First-principles data

crystal  symmetry  system  experiment  functional  remark  result
Sr2ZrPbO6  Fm-3m  -  -  MACE-MPA-0 (machine-learned potential)  -  shear modulus (Hill average) 65.93 GPa; Young's modulus (Hill average) 170.7 GPa; elastic constant C11 259.1 GPa; elastic constant C12 78.17 GPa; elastic constant C44 53.25 GPa
orthorhombic Ca₂Ir₂O₅ (calcium iridium oxide)  Pbam  on the lattice of Ca2Co2O5  -  DFT (PBEsol)  -  density of states within about 0.4 eV of the Fermi level 0.433 states/eV per atom
Sb2Sn2O7  Fd-3m  -  -  SevenNet-0 (machine-learned potential)  -  energy of formation -1.4 eV per atom
TaNbN2  C2/m  -2.4% uniaxial strain along [100]  -  DFT (PBE)  -  density of states within about 0.2 eV of the Fermi level 0.357 states/eV per atom; uniaxial stress, positive in tension -7.147 GPa
TaNb2C3  P-6m2  +1.2% biaxial strain in the (0001) plane  -  DFT (PBEsol)  -  lattice constant a 3.730 Å; lattice constant c 13.13 Å; density 8.459 g/cm³; mean distance to the nearest neighbour 2.153 Å; shortest distance from Nb to its first shell of neighbours 2.153 Å; longest distance from Nb to its first shell of neighbours 2.195 Å
orthorhombic intermetallic RuPdZn₂  Pmm2  -  -  DFT (PBE)  doubtful: it includes the strain energy of another functional's geometry  energy of formation -0.1 eV per atom
tetragonal KMgYN₂ (potassium magnesium yttrium nitride)  P4̄m2  at 3 GPa  -  WC  -  hole mass (harmonic mean over directions) 2.626 m_e
monoclinic Ga1 H2 O4 Y1  Pm  -  -  DFT (PBE)  -  shortest distance from H to its first shell of neighbours 1.013 Å; longest distance from H to its first shell of neighbours 1.022 Å
wurtzite AlN  P6₃mc  +3% biaxial strain in the (0001) plane, other dimensions held  -  DFT (r2SCAN)  -  energy relative to the unstrained cell 29.88 meV/atom; mean in-plane stress, positive in tension 14.39 GPa
NbTaMo2Si4  Pmmm  -  -  DFT (PBE)  doubtful: it includes the strain energy of another functional's geometry  energy of formation -0.1 eV per atom
tetragonal Sr₂AlFeO₆ (strontium aluminum iron oxide)  P4/mmm  -  -  DFT (PBEsol)  -  density of states within about 0.2 eV of the Fermi level 0.260 states/eV per atom; spin polarisation near the Fermi level -22.13 %; largest spin moment on one atom 2.272 μB
orthorhombic Na₃TaNb₂O₉ (sodium tantalum niobium oxide)  Amm2  -  -  DFT (PBEsol)  -  mean electron mass 0.45 electron masses
tetragonal Ge1 Na2 S4 Sr1  I4̄2m  -3% uniaxial strain along [001]  unstrained Ge1 Na2 S4 Sr1 (R3c): volume = 23.15 Å³/atom (296 K, diffraction)  DFT (PBEsol)  -  volume 23 Å³ per atom
tetragonal Pb₂CoCdO₄ (lead cobalt cadmium oxide)  P4/mmm  -  -  rVV10  -  net moment 0.2 μB per atom
RbH  Fm-3m  on the lattice of KH  RbH (8-coordinate, Pm-3m): bulk modulus = 18.4 GPa (high-pressure phase)  DFT (PBEsol)  -  bulk modulus 23 GPa
NbHfGa6  C2/m  -  -  PET-MAD-S 1.6 (machine-learned potential)  -  lowest optical phonon at the zone centre (negative if imaginary) 73.80 cm⁻¹
Ni4In5Ga3  P-43m  -  -  DFT (PBEsol)  -  volume 18 Å³ per atom
rhombohedral Y₃LuO₆ (yttrium lutetium oxide)  R3  +2.4% biaxial strain in the (0001) plane  -  DFT (PBE)  -  lattice constant a 5.902 Å; lattice constant c 14.78 Å; density 6.007 g/cm³; mean distance to the nearest neighbour 2.259 Å; shortest distance from Y to its first shell of neighbours 2.265 Å; longest distance from Y to its first shell of neighbours 2.375 Å
cubic intermetallic TaW₃  Pm3̄n  +2% biaxial strain in the (110) plane, other dimensions held  -  DFT (PBEsol)  -  mean distance to the nearest neighbour 2.645 Å; shortest distance from W to its first shell of neighbours 2.568 Å; longest distance from W to its first shell of neighbours 3.176 Å
rhombohedral As1 Fe2 I1 Zr2  R3m  -  -  DFT (PBE)  -  calculated band gap 0.5 eV
monoclinic intermetallic TiMo₇  P2/m  -  -  EAM (force field)  -  shear modulus (Hill average) 111.5 GPa; Young's modulus (Hill average) 288.9 GPa; Poisson's ratio (Hill average) 0.295; longitudinal speed of sound in a polycrystal 6.378 km/s; transverse speed of sound in a polycrystal 3.437 km/s; elastic Debye temperature 455.0 K
monoclinic HfTiO₄ (hafnium titanium oxide)  C2/m  +3% uniaxial strain along [010]  -  PET-OMAD-S (machine-learned potential)  -  volume 13 Å³ per atom
hexagonal ZrMoSe₄ (zirconium molybdenum selenide)  P6̄m2  -  -  GFN1-xTB (tight binding)  doubtful: it relaxed to a cell whose proportions differ from the given one's by over 8%  lowest optical phonon at the zone centre (negative if imaginary) 11.02 cm⁻¹
tetragonal MgSnO₂ (magnesium tin oxide)  P4mm  at 2 GPa  -  r2SCAN+rVV10  without LO-TO splitting  top optical phonon 626 cm⁻¹